DFT results

CsCl-type LuPd by BEEF-vdW -> ΔH_f -0.9 eV/atom
B1 In2 O12 P3 (P63/m) by DFT (PBEsol) -> ΔH_f -2.2 eV/atom
zircon-type ZrSiO4 by vdW-DF2 -> ΔH_f -3.4 eV/atom [experiment: formation enthalpy -2031.5 kJ/mol, or -3.5092 eV/atom (zircon, 298 K)]
YNiSb (F-43m) by HSE06+D3 -> ΔH_f -1.2 eV/atom
NaCl-type YbP by r2SCAN, corrected for spin-orbit coupling -> ΔH_f -1.5 eV/atom
Co2TiSi (Fm-3m) by MACE-MPA-0 (a learned potential that was trained on PBE), at its own relaxed structure and not DFT's -> ΔH_f -0.7 eV/atom [experiment: formation enthalpy -245 kJ/mol, or -0.636 eV per atom (give or take 0.018, at 298 K, by direct synthesis calorimetry)]
HgIn2S4 (Fd-3m) by DFT-LDA -> ΔH_f -0.5 eV/atom
B2 TiOs by MACE-MPA-0 (a learned potential that was trained on PBE), at its own relaxed structure and not DFT's -> ΔH_f -0.7 eV/atom
B4 W1 (P63/mmc) by rev-vdW-DF2 -> ΔH_f -0.2 eV/atom
N3 P1 Zn2 (Cmc21) by revPBE -> ΔH_f -0.2 eV/atom
alpha-V2O5 (Pmmn) by vdW-DF-cx -> ΔH_f -2.3 eV/atom [experiment: formation enthalpy -1600 kJ/mol (298 K)]
palmierite-type Ba3V2O8 by r2SCAN0 -> ΔH_f -3.2 eV/atom
Gd1 H2 N1 O5 (P21) by vdW-DF-cx -> ΔH_f -1.6 eV/atom
rock-salt KCl by rev-vdW-DF2 -> ΔH_f -2.1 eV/atom [experiment: formation enthalpy -2.26 eV/atom (standard enthalpy)]
Li2ZnGe (F-43m) by r2SCAN+D3 -> ΔH_f -0.4 eV/atom
Fe2 Mn1 Si1 (Fm-3m) by AM05 -> ΔH_f -0.4 eV/atom